* rhombohedral Ba4Zn2Al [#166]: GGA-PBEsol frequency of the lowest Γ-point optical mode (negative values denote imaginary frequencies) 42.36 1/cm
* cubic Hf3Al [#223]: PET-OMat-S (machine-learned potential) vL (polycrystal) 4.010 km s⁻¹, isotropic aggregate VS 2.220 km s⁻¹, θD from the mean sound velocity 268.6 K
* Ta3N5 [Cmcm]: PET-OMat-S+D3(BJ) (machine-learned potential) average volume per atom 12.8 A^3/atom; vs measured: volume 12.82 Å³/atom (diffraction)
* orthorhombic Tl2YBiS4 [#74]: r²SCAN electronic density of states near the Fermi level (within about 0.4 eV) 0.250 states/eV per atom
* Zr5S4 [I4/m]: PET-OMat-S (machine-learned potential) average volume per atom 20.4 A^3/atom
* C8H18N2Te4 [C2/m], at 2 GPa: HSE06+D3(BJ) frequency of the lowest Γ-point optical mode (negative values denote imaginary frequencies) -66.66 1/cm
* rhombohedral Cs3K3As2 [#166]: MACE-MPA-0 (machine-learned potential) E_f -0.16 eV atom⁻¹
* tetragonal W4Mo3 [#139], uniaxial strain ε = -1% along [110]: EAM (force field) average volume per atom 15.8 A^3/atom
* rhombohedral cesium hexafluorobromate [#166]: DFT-LDA bulk modulus B 28 GPa
* monoclinic InAlCl6 [#5]: PET-OMat-S+D3(BJ) (machine-learned potential) Voigt–Reuss–Hill shear modulus 9.35 GPa, Young's modulus E in the Hill approximation 23.85 GPa, Voigt-Reuss-Hill Poisson ratio ν_VRH 0.276
* tetragonal PtPd2Au [#123]: r²SCAN average volume per atom 15.6 A^3/atom
* orthorhombic HfCoGa2 [#63], ε_biax = +2% in the (100) plane: vdW-DF electronic density of states near the Fermi level (within about 0.2 eV) 0.425 states/eV per atom
* K3Rb3H4Br2 [C2]: r²SCAN computed VBM–CBM gap 3.97 eV
* monoclinic FePt2Ni6 [#12]: r²SCAN average volume per atom 11.9 A^3/atom
* monoclinic LuCrO4 [#15], lattice parameters set to LuMoO4 values: r²SCAN electronic density of states near the Fermi level (within about 0.4 eV) 0.230 states/eV per atom, degree of spin polarisation around EF 99.97 %, maximum local spin moment 1.032 μ_B
* trigonal Hf3TiP4 [#156]: PET-OMAD-S (machine-learned potential) E_f -1.35 eV atom⁻¹